Computed values

When Mn₂CaPAs in P3m1, no. 156 (under an applied pressure of 8 GPa) is calculated with GGA-PBEsol, the average volume per atom is 16.4 Å³ per atom.

We ran GGA-PBE on Pb3HfTi2O9 in P4mm and found that its average volume per atom is 14.3 Å³ per atom.

When K3TeF in Pm-3m (+1.2% biaxial strain in the (001) plane) is calculated with GGA-PBE, the average electron effective mass is 0.28 m_e.

When Li2Ag3In3 in Cm (+3% biaxial strain in the (001) plane) is calculated with DFT-LDA (remark: doubtful: the k-mesh, or the interpolation on it, may be too coarse), the D(E) averaged from about 0.2 eV below to about 0.2 eV above EF is 0.324 states/eV per atom.

We ran GGA-PBEsol on a sheet of ordered As₂Se₁.₅S₁.₅ (uniaxial ε = +1% along the shortest lattice translation) and found that its cell length a is 4.183 Å, its b is 11.67 Å, its average nearest-neighbor distance ⟨dNN⟩ is 2.316 Å, its separation of the outermost nuclei along the surface normal is 2.807 Å, its shortest bond length from Se to its first coordination sphere is 2.390 Å and its maximum first-shell bond length around selenium is 2.457 Å.

When ordered AlP₀.₅As₀.₅ in R3m, no. 160 is calculated with r2SCAN+rVV10, the average electron effective mass is 0.32 m_e.

Experimentally, unstrained C (graphite, P63/mmc) has a highest zone-centre phonon of 1588 cm⁻¹ (E1u infrared-active mode, infrared spectroscopy). When graphite (C) in P63/mmc (+3.38% shear strain between [1-100] and [11-20]) is calculated with vdW-DF-cx (remark: without LO-TO splitting), the highest optical phonon frequency at Γ is 1617 cm⁻¹.

We ran GGA-PBEsol on BiLiO₃ in P2₁/c, no. 14 and found that its crystal density is 6.436 g cm⁻³, its average nearest-neighbor distance ⟨dNN⟩ is 2.015 Å, its cell length a is 6.432 Å, its b is 8.538 Å, its lattice parameter c is 9.920 Å and its conventional unit cell angle β is 90.08 deg.

When ordered Hf₀.₅Ti₀.₅NbCN in P3m1, no. 156 (-1% uniaxial strain parallel to [11-20]) is calculated with AM05, the D(E) averaged from about 0.2 eV below to about 0.2 eV above EF is 0.235 states/eV per atom, the E_strain is 1.746 meV per atom and the uniaxial stress σ (positive in tension) is -4.963 GPa.

We ran GGA-PBE on FeCuK₂F₆ in P4/mmm, no. 123 and found that its average volume per atom is 14.6 Å³ per atom.

When Tl3ClBr2 in P-6m2 is calculated with MACE-MPA-0 (machine-learned potential), the B0 is 20 GPa.

Measurements on unstrained Ga2SrAs2 (monoclinic, P2/m) find a density of 5.175 g/cm³ (200 K, X-ray density). We ran GGA-PBEsol on Ga₂SrAs₂ in P2₁/c, no. 14 (-1% (001) biaxial strain) and found that its cell length a is 7.169 Å, its b is 9.622 Å, its lattice parameter c is 7.501 Å, its crystal density is 5.368 g cm⁻³, its average nearest-neighbor distance ⟨dNN⟩ is 2.609 Å and its shortest bond length from Sr to its first coordination sphere is 3.123 Å.

When ordered Cd₀.₇₅Zn₀.₂₅Te₀.₅Se₀.₅ in Amm2, no. 38 (-2.4% uniaxial strain parallel to [001]) is calculated with r²SCAN, the hole effective mass (harmonic mean over directions) is 0.230 m_e, the E_strain is 1.579 meV per atom and the uniaxial stress σ (positive in tension) is -0.623 GPa.

When Ir₃PtGeSi₃ in Pm, no. 6 (+2.4% uniaxial strain parallel to [010]) is calculated with GGA-PBEsol, the cell length a is 5.465 Å, the b is 3.536 Å, the lattice parameter c is 6.102 Å, the crystal density is 13.07 g cm⁻³, the average nearest-neighbor distance ⟨dNN⟩ is 2.419 Å and the shortest bond length from Si to its first coordination sphere is 2.392 Å.

When MoO₂ in P4₂/mnm, no. 136 (in the PbO₂ lattice) is calculated with LAK, the D(E) averaged from about 0.2 eV below to about 0.2 eV above EF is 0.223 states/eV per atom, the spin polarization near the Fermi level is 100 % and the largest atomic spin magnetic moment is 2.053 μB.

Measurements on Re (P63/mmc) find a volume of 14.71 Å³/atom (diffraction). We ran GGA-PBE on hcp Re and found that its average volume per atom is 14.9 Å³ per atom.

When AlRh in Pm-3m, no. 221 (in the NiAl lattice) is calculated with DFT-LDA (remark: without LO-TO splitting), the highest optical phonon frequency at Γ is 375 cm⁻¹.

When a sheet of W4Te3S5 is calculated with WC, the D(E) averaged from about 0.2 eV below to about 0.2 eV above EF is 0.237 states/eV per atom.

When delafossite CoPtO₂ (-2.25% (0001) biaxial strain) is calculated with GGA-PBE, the out-of-plane strain normal to (0001) is 1.180 %.

Measurements on CdS (F-43m) find a formation enthalpy of -148 kJ/mol (give or take 0.022, at 298 K, by oxide melt solution calorimetry). When zinc-blende CdS in F-43m is calculated with r2SCAN+rVV10 (remark: doubtful: it includes the strain energy of another functional's geometry), the formation enthalpy is -0.81 eV/atom.

We ran HSEsol on Ga₃AlP₃N in R3m, no. 160 and found that its calculated direct gap Eg,dir is 0.992 eV.

When WCS in C2/m (at 10 GPa) is calculated with r²SCAN, the maximum first-shell bond length around tungsten is 2.172 Å and the relative volume change is -3.800 %.

We ran GGA-PBEsol on Pb3S2Se in P-3m1 and found that its lowest ω_opt(Γ) (< 0 if imaginary) is 29.66 cm⁻¹.

We ran DFT-LDA on L12 Ag₃Au in Pm-3m, no. 221 (in the MgAg₃ lattice) and found that its D(E) averaged from about 0.2 eV below to about 0.2 eV above EF is 0.251 states/eV per atom.

We ran RPBE on ordered Cd₀.₅Zn₀.₅SiS₃ in R3, no. 146 (sheared by +3.38% between the [11-20] and [1-100] axes) and found that its calculated energy gap is 1.55 eV.

We ran Stillinger-Weber (force field) on ordered Cd₀.₂₅Hg₀.₇₅S₀.₅Se₀.₅ in P3m1, no. 156 (under an applied pressure of 8 GPa) and found that its average volume per atom is 23.6 Å³ per atom.

When ordered TiVSi₁.₅Ge₀.₅ in Pmm2, no. 25 (+3% uniaxial strain parallel to [001]) is calculated with GGA-PBEsol, the calculated energy gap is 0.00 eV.

We ran SCAN on SnGe₂S₂O₄ in P1, no. 1 and found that its calculated energy gap is 2.17 eV.

We ran SCAN on GaIn₄ScN₆ in P3m1, no. 156 and found that its calculated direct gap Eg,dir is 0.692 eV.

We ran GGA-PBE on Cd₂MgO₃ in P-3m1, no. 164 (+1% (0001) biaxial strain) and found that its average volume per atom is 12.5 Å³ per atom.

When MoW₂Nb in Pmmm, no. 47 (-1% (001) biaxial strain) is calculated with PW91, the D(E) averaged from about 0.2 eV below to about 0.2 eV above EF is 0.440 states/eV per atom and the ⟨vF⟩ is 7.455 10⁵ m/s.

We ran r²SCAN on Pb2BiNbO6 in P4/mmm and found that its N(EF) is 0.192 states/eV per atom.